Calculated properties

orthorhombic TaNbP₂ (space group Pmm2), hafnium on the tantalum site (site 3 of 4), 25% Hf-doped by PBE -> density of states within about 0.4 eV of the Fermi level 0.335 states/eV per atom
GeBi₂Te₄, sulfur on the tellurium site (next to 3 Bi) in a sheet, 1 in every 16 substituted by r²SCAN (remark: doubtful) -> electron affinity 4.40 eV
tetragonal CoNiSi₄ (space group P4/mmm), neutral hydrogen interstitial, 24-atom supercell by r²SCAN -> density of states within about 0.4 eV of the Fermi level 0.142 states/eV per atom
PbGeSi14 (space group P-42m), neutral Li interstitial, 32-atom cell by PBEsol -> largest shift of a host atom 0.081 Å
rhombohedral GaAlSbAs (space group R3m) by PET-MAD-S 1.6 (machine-learned potential) -> highest zone-centre vibration of the computed cell 346.2 cm⁻¹
hexagonal TiMoS₄ (space group P-6m2), selenium on the sulfur site (next to 3 Ti), 1 in every 16 substituted by PBE+D3(BJ) -> substitution energy 0.49 eV
Laves phase CsBi2 (space group Fd-3m) by r²SCAN -> lattice constant a 9.790 Å; vs experiment: a = 9.746 Å (C15)
β-Ge3N4 (space group P63/m), (0001) surface, 7.8 Å film by WC -> ionization energy 5.85 eV
triclinic Se₅S₄ (space group P1) by HSEsol (remark: doubtful: it includes the strain energy of another functional's geometry) -> energy of mixing from Se and S in the P3121 structure 43.30 meV/atom
trigonal In₂AsSb (space group P3m1), neutral indium self-interstitial, 36-atom cell, chemical potentials of the pure elements by SevenNet-l3i5 (machine-learned potential) -> defect formation energy 1.19 eV
orthorhombic TiIrO₄ (space group Cmmm), neutral oxygen vacancy defect (next to 2 Ir and 1 Ti), 24-atom cell, chemical potentials of the pure elements by r²SCAN (remark: doubtful: it includes the strain energy of another functional's geometry) -> defect formation energy 3.93 eV
TiSiC2 (space group P3m1), neutral Ti vacancy (site 1 of 3), 36-atom cell by r²SCAN -> mean outward shift of the defect site's first shell of neighbours 0.130 Å, largest shift of a host atom 0.293 Å
Ti2PtNiSi2 (space group Pmn21) by r2SCAN+SOC -> density of states within about 0.4 eV of the Fermi level 0.429 states/eV per atom
manganese(II) oxide, (001)-oriented film, ca. 11 Å thick, outermost manganese exchanged for cobalt by PBE -> work function 3.90 eV
Bi₄Te₃Se₃, neutral tellurium-on-selenium antisite (3-fold site) in a sheet, 20-atom supercell by HSE06 (remark: doubtful) -> electron affinity 4.65 eV
(11-20) CuPt-ordered In₂PAs surface (space group R3m), slab thickness = 4.2 Å by PW91 -> electron affinity 3.58 eV
LiTiO2 (space group I41/amd), (001) surface, 8.4 Å film by r²SCAN -> mean distance to the nearest neighbour 2.011 Å, distance between the film's outermost nuclei 6.399 Å, shortest distance between two atoms 1.972 Å
(0001) ilmenite-type lithium niobate surface (space group R-3), slab thickness = 14.2 Å by optB88-vdW (remark: doubtful: it includes the strain energy of another functional's geometry) -> surface energy 0.55 J/m2
α-silicon nitride by WC -> computed widest gap near the Fermi level 4.514 eV, computed gap between filled and empty levels 4.514 eV; vs experiment: optical gap = 5.6 eV (powder, diffuse reflectance edge)
(110) tetragonal AuIn surface (space group P4/mmm), slab thickness = 10.7 Å by PBE -> surface energy 0.32 J/m2
LuScTa2O8 (space group C2), neutral Ta vacancy (site 1 of 2), 24-atom cell by r²SCAN -> net spin moment of the cell 5 μB, largest spin moment on one atom 1.111 μB
rhombohedral Ag₃In₂ (space group R-3m) by PBE -> energy of formation 0.03 eV/atom
(001) cubic palladium surface (space group Fm-3m), slab thickness = 5.8 Å by PBEsol -> mean distance to the nearest neighbour 2.721 Å, distance between the film's outermost nuclei 3.813 Å, shortest distance between two atoms 2.721 Å
In3AlP4 (space group Pmm2), neutral Al-on-In antisite (site 1 of 2), 32-atom cell by PBE -> computed widest gap near the Fermi level 1.002 eV, computed gap between filled and empty levels 1.002 eV; vs experiment: In3AlP4 (alloy, P63mc): band gap = 2.05 eV (nanostructure, 300 K, cathodoluminescence)
rhombohedral Hf₂CN (space group R-3m), neutral hafnium vacancy defect, 28-atom supercell by PBEsol -> mean outward shift of the defect site's first shell of neighbours 0.112 Å, largest shift of a host atom 0.132 Å
Be4Se3S (space group P-43m), neutral S vacancy, 64-atom cell by PBE -> computed widest gap near the Fermi level 1.900 eV, computed gap between filled and empty levels 1.900 eV
Ti2MoAl (space group Fm-3m), neutral Al vacancy, 32-atom cell, from the pure elements by PET-OMAD-S (machine-learned potential) -> defect formation energy 2.84 eV
hexagonal Ti₆AlSiC₄ (space group P-6m2), neutral hydrogen interstitial, 48-atom supercell by PBEsol -> density of states within about 0.4 eV of the Fermi level 0.307 states/eV per atom
Ga2Al3P3As2 (space group Cm) by PET-OMAD-S (machine-learned potential) -> volume 21.3 Å³/atom
zinc blende aluminum phosphide by revPBE+D3(BJ) -> computed smallest direct gap 3.190 eV; vs experiment: smallest direct gap = 3.56 eV (300 K)
L12 AgAu3 (space group Pm-3m) by PBE -> bulk modulus 127 GPa
monoclinic VTiSi₄ (space group C2/m) by PBEsol -> volume 13.3 Å³/atom